Simulation summary

Crystal	Space group	Functional	Bulk modulus K [GPa]	expt.
monoclinic TaNb$_3$P$_4$	#5	PET-OMAD-S (machine-learned potential)	183	-
B2 NiAl	Pm-3m	PBEsol	174	bulk modulus = 158 GPa
cubic HgPb$_3$F$_8$	#221	PET-OMAD-S (machine-learned potential)	80	-
cubic LiI	#225	PBEsol	23	bulk modulus = 16.8 GPa (isothermal, static compression)